Simulation summary

DFT (PBEsol) run on Ba2O6PbZr (space group P4/mmm), uniaxial [001] strain of -3% finished: volume per atom = 14.8 Å^3/atom
PBE+U run on Co2F6Rb (space group Imma) finished: volume per atom = 15.6 Å^3/atom
PET-MAD-S 1.6 (machine-learned potential) run on Ag5In3Sb4 (space group Pmm2) finished: volume per atom = 23.6 Å^3/atom
hybrid DFT (HSE06) run on ordered In0.5Ga0.5As (space group P3m1), in the InGaP2 lattice finished: computed E_g = 0.96 eV [experiment: In0.5Ga0.5As (alloy): band gap 0.8 eV (polycrystal, 100 K, direct, n = 5e16 to 2.5e18 cm-3, photoconductivity)]
RPBE run on MgCu2-type BaPd2, biaxially strained by +0.8% in the (001) plane finished: volume per atom = 23.0 Å^3/atom
MACE-MPA-0 (machine-learned potential) run on rock-salt PSc (space group Fm-3m), external pressure of 16 GPa (remark: without LO-TO splitting) finished: ω_max(Γ) = 393 1/cm
RPBE run on ordered Hf0.25Zr0.25Ti0.5O2 (space group Pm), uniaxial [001] strain of +2% finished: electron effective mass m* = 1.04 mₑ
r2SCAN+D3(BJ) run on ordered YSc0.5In0.5N2 (space group I-4m2) finished: electron effective mass m* = 0.35 mₑ
DFT (r2SCAN) run on ordered Sn0.25Si0.75C (space group Cm) finished: computed E_g = 2.33 eV
DFT-LDA run on CNNbZr (space group P4/mmm), (001) in-plane biaxial strain of +3.6%, no out-of-plane cell relaxation finished: near-Fermi-level density of states (DOS, window half-width ≈ 0.2 eV) = 0.386 states/eV per atom, mean magnitude of the group velocity on the Fermi surface = 7.487 10⁵ m/s
DFT (PBE) run on CaMg2S5Sn2 (space group I4/mmm) finished: mass per unit volume = 3.648 g cm⁻³, average distance from each atom to its closest neighbor = 2.657 Å, unit-cell parameter a = 3.994 Å, length of lattice vector c = 27.76 Å, mean distance d_avg of the 6 nearest atoms from the Ca site = 2.885 Å
DFT (PBEsol) run on SSe5Sn3 (space group P3m1) finished: computed minimum direct energy gap = 0.750 eV [experiment: SSe5Sn3 (alloy, P-3m1): optical gap 1.41 eV (300 K, piezoreflectance)]
DFT (PBEsol) run on Cr4CuFeS8 (space group F-43m) finished: near-Fermi-level density of states (DOS, window half-width ≈ 0.4 eV) = 0.347 states/eV per atom, degree of spin polarisation around E_F = 72.57 %, largest on-site spin moment = 2.912 Bohr magnetons [experiment: ordered moment 3.06 μB (powder, for Fe, neutron diffraction)]
rSCAN run on CsCl-type HfRu (remark: without LO-TO splitting) finished: ω_max(Γ) = 168 1/cm
MACE-MPA-0 (machine-learned potential) run on PdNi2ZnSb4 (space group P2/m), -1.5% biaxial strain in the (100) plane finished: strain-induced change in total energy = 4.338 meV atom⁻¹, avg. in-plane stress (+ = tension) = -2.368 GPa
GW (G0W0@PBE) run on Sc2GaAlO6 (space group P-6m2) finished: computed E_g = 5.14 eV